How well do first-principles methods describe CaScO(BO3) (Pnma)?

Volume. Calculations give 11.53 Å³/atom with r2SCAN. Experiment gives 11.65 Å³/atom (296 K, diffraction).